V2Cl2FBr3, 2D sheet
functional: GGA-PBE
remark: doubtful: the cell and its end members may not have kept one structure
ΔE_mix vs. isostructural 2D V2Cl3Br3 and 2D V2F3Br3: -11.53 meV per atom

chalcopyrite CuAlS2 (space group No. 122), point defect O_i⁰, relative to the pure elements, supercell of 32 atoms
functional: LDA
remark: doubtful: it includes the strain energy of another functional's geometry
energy of formation: -1.09 eV

monoclinic In5BN6 (space group No. 8), point defect N_i⁰, relative to the pure elements, supercell of 36 atoms
functional: r2SCAN+D4
energy of formation: 2.06 eV

rhombohedral Ga2Al2P3As (space group No. 160)
functional: PET-OMat-S (machine-learned potential)
volume: 21.5 Å³ per atom

orthorhombic W2Ag(001) surface (space group No. 69), thickness t = 6.9 Å
functional: r2SCAN+rVV10
near-Fermi-level density of states (DOS, window half-width ≈ 0.2 eV): 0.900 states/eV per atom

tetragonal Na2CuInP2(001) surface (space group No. 115), thickness t = 7.1 Å
functional: HSE06
conduction band minimum below the vacuum level: 1.70 eV

matlockite-type BaFCl (space group P4/nmm), neutral Cl vacancy, 24-atom cell
functional: GGA-PBE
M_tot per cell: 1 μB
largest atomic spin magnetic moment: 0.015 μB

tetragonal Cs2TiBrICl4 (space group No. 107)
functional: PET-MAD-S 1.6+D3(BJ) (machine-learned potential)
heat of formation: -2.07 eV atom⁻¹

tetragonal WIrO4(100) surface (space group No. 113), thickness t = 4.6 Å
functional: GGA-PBEsol
workfunction: 5.31 eV

monoclinic MgZnO2 (space group No. 8), point defect Zn_i⁰, relative to the pure elements, supercell of 36 atoms
functional: BLYP+D3
remark: doubtful: it includes the strain energy of another functional's geometry
energy of formation: 4.60 eV

gamma-CuI(110) surface, thickness t = 19.0 Å
functional: GGA-PBEsol
specific surface energy: 0.16 J/m2

Pd3PtGe2Si2 (space group Pm)
functional: PET-MAD-S 1.6 (machine-learned potential)
heat of formation: -0.49 eV atom⁻¹

trigonal Sn2SSeTe2 (space group No. 156), point defect Cl_Te (site 1 of 2), 1 in every 8 substituted
functional: PBE+D3(BJ)
unit cell dimension a: 3.922 Å
cell length c: 12.25 Å
⟨d⟩ from the doped site to its 3 NNs: 2.839 Å
relative variation of the volume per atom: -0.420 %

rhombohedral Bi (space group R-3m)
functional: PBE+D4
volume: 34.5 Å³ per atom
measured: volume 35.38 Å³/atom (diffraction)

orthorhombic HfWTi2O8 (space group No. 25), substitutional vanadium on the titanium site (site 1 of 2), 1 in every 4 substituted
functional: WC
near-Fermi-level density of states (DOS, window half-width ≈ 0.4 eV): 0.413 states/eV per atom
spin polarization near EF: 18.10 %
M_tot per cell: 1.952 μB
largest atomic spin magnetic moment: 1.478 μB

orthorhombic TaTi3Si3Ge (space group No. 25), point defect Ta_Ge⁰, relative to the pure elements, supercell of 32 atoms
functional: GGA-PBE
energy of formation: 0.81 eV

orthorhombic WMo(010) surface (space group No. 65), thickness t = 9.0 Å
functional: optB88-vdW
near-Fermi-level density of states (DOS, window half-width ≈ 0.2 eV): 0.910 states/eV per atom

triclinic Na2AgBi3S6 (space group No. 2)
functional: GGA-PBE
theoretical largest eigenvalue gap in the neighborhood of the Fermi level: 0.893 eV
theoretical occupied-unoccupied gap: 0.893 eV

rhombohedral Ge3Si3N8 (space group No. 166), point defect Ga_Si, 1 in every 6 substituted
functional: GGA-PBE
remark: doubtful: it includes the strain energy of another functional's geometry
energy of substitution: 3.66 eV

W2MoSi6 (space group C222), (001) surface, 6.6 Å film
functional: HSE06
workfunction: 4.43 eV

Al2AsP (space group P3m1), neutral Al-on-P antisite (site 1 of 2), 32-atom cell, from the pure elements
functional: LDA
energy of formation: 4.00 eV

tetragonal Na4Ag4SeSTe2 (space group No. 107)
functional: PBEsol+D3
heat of formation: -0.58 eV atom⁻¹

rock-salt ZrN (space group Fm-3m), (001) surface, 4.6 Å film
functional: r²SCAN
workfunction: 2.55 eV
measured: ZrN (Fm-3m): work function 3.9 eV

Ru, (10-10) film, about 9 Å thick, with Pd for the outermost Ru
functional: LDA
theoretical energy gap: 0.00 eV

cubic YSn3 (space group No. 221)
functional: CHGNet 0.3.0 (machine-learned potential)
volume: 26.2 Å³ per atom

tetragonal GeSiO4(001) surface (space group No. 113), thickness t = 16.7 Å
functional: revPBE
remark: doubtful: it includes the strain energy of another functional's geometry
specific surface energy: 2.07 J/m2

Ge7Si5 (space group P3m1), Bi substituting for Si (site 4 of 5), 1 in 15
functional: GGA-PBE
energy of substitution: 1.20 eV

TaW2, (001)-oriented slab, around 14 Å thick, {110} surface in the parent cubic setting, substitutional Nb on the outermost W sites
functional: GGA-PBEsol
near-Fermi-level density of states (DOS, window half-width ≈ 0.2 eV): 0.753 states/eV per atom

monoclinic InAlO3 (space group No. 12), point defect Al_In⁰, relative to the pure elements, supercell of 30 atoms
functional: r2SCAN+D3(BJ)
remark: doubtful: it includes the strain energy of another functional's geometry
energy of formation: -2.60 eV

orthorhombic Co3Pd(100) surface (space group No. 44), thickness t = 7.7 Å
functional: GGA-PBEsol
workfunction: 4.47 eV

monoclinic H4CoO2Cl2 (space group No. 12)
functional: PBEsol0
theoretical largest eigenvalue gap in the neighborhood of the Fermi level: 4.993 eV
theoretical occupied-unoccupied gap: 4.993 eV
largest atomic spin magnetic moment: 2.699 μB
measured: ordered moment 3.3 μB (single crystal, for Co, neutron diffraction)

monoclinic CsRbLa2Si8 (space group No. 5)
functional: LDA
theoretical energy gap: 0.00 eV